GW (G0W0 from PBEsol) run on GeSe₂ (space group I4̄2d), fixed GeS₂ cell finished: theoretical minimum direct energy gap = 1.752 eV; vs experimental value: unstrained GeSe2 (P21/c): band gap 2.5 eV (crystalline)
LDA run on Co-Pt compound CoPt (space group P3̄m1) finished: magnetic moment per atom = 1.04 Bohr magnetons per atom; vs experimental value: CoPt (CuAu type, P4/mmm): saturation moment per atom 1 μB (0 K, ordered state)
SCAN run on Ti-Nb-W-Fe compound Ti₆NbWFe₄ (space group I4/mmm) finished: density of states within about 0.4 eV of the Fermi energy = 0.596 states/eV per atom
PBEsol run on TaMoCN (space group P3m1) finished: average volume per atom = 10.5 Å^3/atom
PBEsol run on In₃PAsSb (space group Pm), (001) plane strained biaxially by +2% finished: average volume per atom = 30.1 Å^3/atom
r2SCAN run on Zr2Cr2CN3 (space group Imm2), no spin (remark: doubtful: it includes the strain energy of another functional's geometry) finished: energy referenced to the state obtained from a ferromagnetic (FM) initial guess = 147.9 meV per Cr atom
EAM (force field) run on Ti-Ni compound Ti₄Ni (space group I4/m) finished: compression modulus = 113 GPa
MACE-MPA-0 (machine-learned potential) run on Ge₆SnSSe₆ (space group R3m) finished: average volume per atom = 23.8 Å^3/atom
non-SCC DFTB (tight binding) run on coesite (SiO₂), (100) plane strained biaxially by -2% finished: average volume per atom = 10.7 Å^3/atom; vs experimental value: unstrained SiO2 (C2/c): volume 11.38 Å³/atom (diffraction)
r2SCAN run on KUCuS₃ (potassium uranium copper sulfide) (space group Cmcm) finished: formation enthalpy = -1.52 eV/atom
r2SCAN-L run on Co₃IrN (cobalt iridium nitride) (space group Pm3̄m) finished: density of states within about 0.2 eV of the Fermi energy = 1.289 states/eV per atom, degree of spin polarisation around E_F = -47.83 %, max. atomic spin moment m_s = 1.478 μB
HSE06 run on wurtzite InSb, uniaxially strained by +2.4% along [0001] (remark: doubtful: the k-mesh, or the interpolation on it, may be too coarse) finished: strain energy = 5.787 meV per atom, tension-positive uniaxial stress = 2.306 GPa
r2SCAN run on Ni-Pd-Cu-Sn compound Ni₂PdCuSn₄ (space group P3̄m1) finished: mass per unit volume = 8.737 g/cm3, nearest-neighbor distance averaged over all atoms = 2.582 Å, a = 4.013 Å, lattice parameter c = 10.38 Å, mean Pd-site bond distance (CN = 8) = 2.720 Å
r2SCAN run on GaAl₄BP₆ (space group Cm) finished: hole effective mass (harmonic mean over directions) = 0.393 m_0
PBEsol run on MnGaGe (manganese gallium germanide) (space group P4/nmm), FM ordering finished: magnetic moment per atom = 0.56 Bohr magnetons per atom; vs experimental value: MnGaGe (P4/nmm): saturation moment per atom 0.5533 μB (4.2 K, saturation magnetization)
vdW-DF3-opt1 run on LaAu₂GeSb (space group P4/nmm), fixed LaPd₂GeSb cell finished: theoretical bandgap energy = 0.00 eV
PET-OMAD-S (machine-learned potential) run on In₃Ga₅P₆As₂ (space group R3m) finished: compression modulus = 68 GPa
MS-PBEl run on La₂BiSbO₄Te₂ (space group Amm2) finished: theoretical bandgap energy = 0.68 eV
PBEsol run on Sr₂Ca₂AsBiO (space group I4mm), ε_biax = +3% in the (110) plane, all other strains zero finished: electron effective mass m* = 0.21 m_0
PET-OMat-S (machine-learned potential) run on Mn-Fe-Co compound MnFe₃Co (space group I4mm) finished: formation enthalpy = 0.00 eV/atom
rVV10 run on ordered TiTe₁.₂₅S₀.₇₅ (space group Cm), fixed Hf₄Te₅S₃ cell finished: theoretical bandgap energy = 0.00 eV
AM05 run on CdZn₄S₂Te₃ (space group Cm) (remark: doubtful: it includes the strain energy of another functional's geometry) finished: formation enthalpy = -0.42 eV/atom
HSE12s run on wurtzite MnS (remark: not the ground state) finished: max. atomic spin moment m_s = 4.576 μB; vs experimental value: ordered moment 5 μB (wurtzite, for Mn)
rev-vdW-DF2 run on NiO (space group I4/m) finished: average volume per atom = 10.6 Å^3/atom; vs experimental value: NiO (Fm-3m): volume 9.11 Å³/atom (diffraction)
LDA run on C₇H₆N₄Se (space group P1̄) (remark: doubtful) finished: electron effective mass m* = 6.47 m_0
SevenNet-0 (machine-learned potential) run on Zr₈C₄O (space group P4̄m2), (001) plane strained biaxially by +1.5% finished: average volume per atom = 16.3 Å^3/atom
mBEEF run on Sn₃Pb₅O₈ (tin lead oxide) (space group Cm) (remark: doubtful: it includes the strain energy of another functional's geometry) finished: formation enthalpy = -1.25 eV/atom
HSE06+D3 run on MgV2O2F8 (space group C2/m), +1% biaxial strain in the (001) plane finished: a = 8.607 Å, lattice parameter b = 6.474 Å, lattice parameter c = 7.602 Å, mass per unit volume = 2.735 g/cm3, nearest-neighbor distance averaged over all atoms = 1.753 Å, minimum first-shell coordination distance d_min of O = 1.544 Å
HSE06 run on Ta-Pb compound Ta₅Pb (space group Cmmm) finished: Debye temperature from elastic constants = 272.2 K
PBEsol run on CuCl₂ (copper chloride), nanosheet finished: a = 3.229 Å, nearest-neighbor distance averaged over all atoms = 2.253 Å, geometric thickness (center to center of the outermost atoms) = 2.728 Å
WC run on NaInGeS₄ (space group I4̄) finished: formation enthalpy = -0.65 eV/atom
r2SCAN+D3(BJ) run on Al₆Se₅S (space group P3m1) finished: hole effective mass (harmonic mean over directions) = 0.529 m_0, G_VRH = 19.16 GPa, Hill-averaged Young's modulus = 47.81 GPa, elastic constant C11 = 104.8 GPa, elastic constant C12 = 27.96 GPa